First-principles data

orthorhombic Ge₃Si₅ [Amm2]; PBEsol; density ρ 3.549 g/cm^3; average nearest-neighbor distance 2.374 angstrom; lattice parameter a 3.899 angstrom; lattice parameter b 7.802 angstrom; length of lattice vector c 11.02 angstrom; avg. 1NN shell distance (Ge site) 2.403 angstrom
triclinic ScInAl₂N₄ [P1], P1-ordered, unlike-pair fraction 67%; PBEsol (remark: doubtful: it includes the strain energy of another functional's geometry); ΔE relative to the Pm configuration -6.804 meV per atom
anti-rutile dititanium nitride, under uniaxial strain of +3% in the [100] direction; MACE-MPA-0 (machine-learned potential); cell volume per atom 12 Å³/atom; vs experiment: unstrained Ti2N (P42/mnm): volume 12.37 Å³/atom (diffraction)
tetragonal Cs₂RbI₃ [I4/mmm]; r2SCAN+D3(BJ); average electron effective mass 0.35 m₀
Ni9Al2Ge [P4/mmm], +1.5% biaxial strain in the (100) plane; SevenNet-l3i5 (machine-learned potential); strain energy E_s 3.003 meV per atom; average in-plane normal stress (+ tensile, − compressive) 2.745 GPa
monoclinic W₃Pt₂Si₄ [C2/m]; PBE; average DOS within approximately ±0.2 eV of the Fermi level 0.489 states/eV per atom
C40 molybdenum disilicide; r²SCAN; ΔH_f -0.4 eV atom⁻¹; vs experiment: MoSi2 (I4/mmm): formation enthalpy -31 kcal/mol (298 K)
orthorhombic manganese sulfide [Cmc2₁], under uniaxial strain of +1.5% in the [100] direction; PET-OMat-S+D3(BJ) (machine-learned potential) (remark: doubtful); strain energy E_s 0.685 meV per atom; tension-positive uniaxial stress 0.627 GPa
monoclinic In₂GaAl₃P₆ [Cm]; PBE; ΔH_f -0.4 eV atom⁻¹
InAlN2 [P3m1]; r²SCAN; calculated smallest direct gap 1.377 eV; vs experiment: Al0.5In0.5N (alloy, wurtzite, P63mc): optical gap 2.56 eV (film, sputtered on sapphire, degenerate n-type 10^20-10^21 cm-3, Burstein-Moss shifted)
monoclinic TiMoPt₂Ni₂ [C2/m], (001) plane strained biaxially by +1%; PBEsol; calculated VBM–CBM gap 0.0 eV
cubic AgInFe₄O₈ [F4̄3m]; MACE-MPA-0 (machine-learned potential) (remark: not the ground state); bulk elastic modulus 137 GPa
trigonal LaYAl₂O₆ [P3m1]; MACE-MPA-0 (machine-learned potential); ΔH_f -2.9 eV atom⁻¹
triclinic SnGeS₂ [P1]; vdW-DF-C09; cell volume per atom 22 Å³/atom
trigonal TiCu [P3m1]; PBEsol; cell volume per atom 14 Å³/atom; vs experiment: TiCu (P4/mmm): volume 14.08 Å³/atom (diffraction)
w-boron nitride [P6₃mc], +3% (0001) biaxial strain, out-of-plane dimension fixed; PBE+D3(BJ); strain energy E_s 33.00 meV per atom; average in-plane normal stress (+ tensile, − compressive) 27.91 GPa
RuO4 [C2/c], -1.6% uniaxial strain along [001]; PET-OMAD-S+D3(BJ) (machine-learned potential); strain energy E_s 0.153 meV per atom; tension-positive uniaxial stress -0.225 GPa
orthorhombic WRuO₄ [Cmmm], +2% (010) biaxial strain, out-of-plane dimension fixed; PBE; average DOS within approximately ±0.2 eV of the Fermi level 0.509 states/eV per atom; strain energy E_s 17.66 meV per atom; average in-plane normal stress (+ tensile, − compressive) 11.70 GPa
rhombohedral BiIn₃O₆ [R3]; LDA; frequency of the lowest Γ-point optical mode (negative values denote imaginary frequencies) 113.5 1/cm
monoclinic IrPtNi₂Si₄ [Pm]; BLYP; ΔH_f -0.4 eV atom⁻¹
trigonal Hg₃S₂Te [P3m1]; PET-OMAD-S (machine-learned potential) (remark: without LO-TO splitting); highest Γ-point phonon frequency 272 1/cm
Nb2PbS [Imm2]; PBEsol; average DOS within approximately ±0.2 eV of the Fermi level 0.718 states/eV per atom; Fermi-surface average of v_F 2.719 10⁵ m/s
trigonal CdHgZnSe₃ [P3m1]; PET-MAD-S 1.6 (machine-learned potential); cell volume per atom 27 Å³/atom
orthorhombic ZrTiSi₂ [Pmc2₁], (001) plane strained biaxially by +1.2%; SevenNet-l3i5 (machine-learned potential); strain energy E_s 3.370 meV per atom; average in-plane normal stress (+ tensile, − compressive) 2.665 GPa
MoV3O8 [Cm], at 9 GPa; r²SCAN; cell volume per atom 11 Å³/atom
orthorhombic W₅HfSi₉ [Fmm2]; PBE; density ρ 10.37 g/cm^3; average nearest-neighbor distance 2.607 angstrom; lattice parameter a 4.624 angstrom; lattice parameter b 23.06 angstrom; length of lattice vector c 8.110 angstrom; ⟨d⟩ from the Hf site to its 10 NNs 2.724 angstrom
ScInY2O6 [R3], -3% biaxial strain in the (10-10) plane; PBEsol; cell volume per atom 13 Å³/atom
In2Al4As4BiP [P3m1], at 4.5 GPa; SevenNet-l3i5 (machine-learned potential); cell volume per atom 25 Å³/atom
monoclinic hafnium titanate [P2₁/c], under uniaxial strain of +2% in the [100] direction; PET-MAD-S 1.6 (machine-learned potential); frequency of the lowest Γ-point optical mode (negative values denote imaginary frequencies) -153.6 1/cm
trigonal PbSnNSb [P3m1]; PET-OMat-S (machine-learned potential); bulk elastic modulus 38 GPa
orthorhombic BaCoSO [Cmcm], (100) plane strained biaxially by -2%; PBE; maximum distance from Ba to its first-shell neighbors 3.293 angstrom; ε_⊥ (normal to the (100) plane) 1.355 %
ζ-Fe2N-type ditungsten carbide, under uniaxial strain of +1.6% in the [001] direction; LDA; average DOS within approximately ±0.4 eV of the Fermi level 0.471 states/eV per atom